Simulation summary

[r2SCAN+U+rVV10] VBr2 (vanadium(II) bromide) (Fd-3m, no. 227): density = 4.57 g/cm³, energy above competing phases = -219 meV/atom [lab value: VBr2 (hexagonal, P-3m1): density = 4.58 g/cm³]
[r2SCAN+rVV10] LaBi2 (Pnnm): density = 9.63 g/cm³, energy above competing phases = -16 meV/atom, cohesive energy = 3.99 eV/atom, states at Fermi level = 0.42 per eV per atom
[r2SCAN meta-GGA] BiCoO3 (I4/m): density = 8.35 g/cm³, energy above competing phases = 42 meV/atom, cohesive energy = 4.37 eV/atom
[HSEsol] KAgTe (P4/nmm, no. 129): energy of formation = -0.73 eV per atom
[r2SCAN meta-GGA] Eu2Be2AsP (P-6m2, no. 187) (remark: metallic, and in good metals electrons carry most of the heat): Debye mean of the sound speeds = 3.44 km/s, highest sound speed in any direction = 5.33 km/s, lowest sound speed in any direction = 2.81 km/s, acoustic impedance of a polycrystal = 31.6 MRayl, least lattice thermal conductivity at 300 K by Cahill's model = 0.81 W/(m K)
[r2SCAN meta-GGA] Ni5Si2B (I4/mcm): energy of formation = -0.44 eV per atom
[r2SCAN+U] Rb2LiCoF6 (R-3m, no. 166) (remark: the magnetic order is undecided): magnetisation = 0.00 T, lead of parallel spins over the best other order = 0.0 meV per magnetic atom
[r2SCAN meta-GGA] K2NaAs (F-43m, no. 216): volume = 28.6 Å³ per atom
[r2SCAN+D4] NO2 (nitrogen dioxide) (P21/m, no. 11): volume = 12.8 Å³ per atom [lab value: NO2 (P21/c): volume = 13.54 Å³/atom (228 K, diffraction)]
[r2SCAN+U] Na3Fe(CO3)(PO4) (P21/m): largest atomic moment = 3.46 μB, magnetisation = 0.00 T, lead of parallel spins over the best other order = -3 meV per magnetic atom
[r2SCAN meta-GGA] HfTaP (Pnma, no. 62): volume = 16.6 Å³ per atom
[r2SCAN meta-GGA] Co5Be2B (I4/mmm, no. 139) (remark: the magnetic order is undecided): largest atomic moment = 2.18 μB, magnetisation = 0.78 T, size of the spin polarisation at Fermi level = 25 %, lead of parallel spins over the best other order = 3 meV per magnetic atom
[HSE06 hybrid DFT] SbAsTe3 (P31): calculated least direct gap = 0.80 eV
[r2SCAN+rVV10] CaCd2As2 (P-3m1, no. 164): density = 5.78 g/cm³, energy above competing phases = -87 meV/atom, cohesive energy = 2.94 eV/atom [lab value: density = 5.74 g/cm³ (CaAl2Si2 type, X-ray density, X-ray diffraction)]
[r2SCAN meta-GGA] GdZnSbO (P4/nmm): net moment = 0.00 μB per atom
[DFT (PBE)] MgS2O7 (magnesium pyrosulfate) (P-1, no. 2): density = 2.34 g/cm³, energy above competing phases = -71 meV/atom, cohesive energy = 4.59 eV/atom
[DFT (PBE)] HoAl3C3 (P63/mmc, no. 194): volume = 12.6 Å³ per atom
[DFT (PBEsol)] V2Pb15S3 (P-3m1, no. 164): energy of formation = -0.21 eV per atom
[an optimally tuned hybrid (PBE-based, with a spin-orbit correction)] LiLu5S8 (C2/m): calculated excess of the least direct gap over the band gap, by the optimally tuned hybrid = 0.00 eV
[DFT (PBE)] NpMgGe (P4/nmm): volume = 22.2 Å³ per atom
[r2SCAN meta-GGA] Cr2ReO6 (P42/mnm, no. 136): largest atomic moment = 2.38 μB, magnetisation = 0.89 T, lead of parallel spins over the best other order = 3 meV per magnetic atom [lab value: ordered moment = 1.63 μB (for Cr, 2 K, neutron powder diffraction)]
[DFT (PBE)] SmSI (R-3m, no. 166) (remark: 4f moments left out): net moment = 0.00 μB per atom
[r2SCAN meta-GGA] Nb3N5 (Pnma): shear modulus = 144 GPa, Young's modulus = 373 GPa
[r2SCAN meta-GGA] Li2MnSnS4 (Pc, no. 7): volume = 22.1 Å³ per atom
[Boltzmann equation in PET-MAD, on a structure that the potential relaxed and DFT didn't] GaAsO3 (P6322, no. 182), temperature: 300: mean lattice thermal conductivity at 300 K by the Boltzmann equation in a learned potential = 11.70 W/(m K), lattice thermal conductivity in its best direction at 300 K by the Boltzmann equation in a learned potential = 16.97 W/(m K), lattice thermal conductivity in its worst direction at 300 K by the Boltzmann equation in a learned potential = 1.17 W/(m K), ratio of the best direction's lattice thermal conductivity to the worst's at 300 K by the Boltzmann equation in a learned potential = 14.44, mean lattice thermal conductivity with one isotope of each element at 300 K by the Boltzmann equation in a learned potential = 11.82 W/(m K), mean width of the phonons, as a share of their frequency, at 300 K by the Boltzmann equation in a learned potential = 1.8 %
[r2SCAN meta-GGA] BaRh3In2 (P6/mmm): energy of formation = -0.43 eV per atom
[r2SCAN meta-GGA] MnIr3 (P63/mmc, no. 194): largest atomic moment = 3.32 μB, magnetisation = 0.00 T, size of the spin polarisation at Fermi level = 0.0 %, lead of parallel spins over the best other order = -98 meV per magnetic atom
[r2SCAN meta-GGA] WCl4 (tungsten tetrachloride) (C2/m, no. 12): energy of formation = -1.05 eV per atom [lab value: formation enthalpy = -443 kJ/mol (298 K)]
[PBEsol+DMFT at 1200 K with a fixed double counting] MnCo3N (Pm-3m), double counting: fixed, kelvin: 1200: magnetic ions' share of the states at the poorer edge of the gap by DMFT, taken as 0 if there is no gap or a wide band sets it = 0.0 %
[HSE06 hybrid DFT] RbHgCl3 (P4/mbm, no. 127): calculated band gap = 1.18 eV
[an independent-particle absorption spectrum (r2SCAN, shifted to HSE06's gap)] GaTaO4 (Cmmm), gap: HSE06, wavelength: 589, thickness: 500: Abbe number = 32.7
[r2SCAN+rVV10] As (Pm-3m): density = 6.35 g/cm³, energy above competing phases = 128 meV/atom, cohesive energy = 2.93 eV/atom, states at Fermi level = 0.39 per eV per atom [lab value: As (R-3m): cohesive energy = 290 kJ/mol (enthalpy of atomization); As (phase not stated): density = 5.72 g/cm³ (293 K, one allotrope, not named)]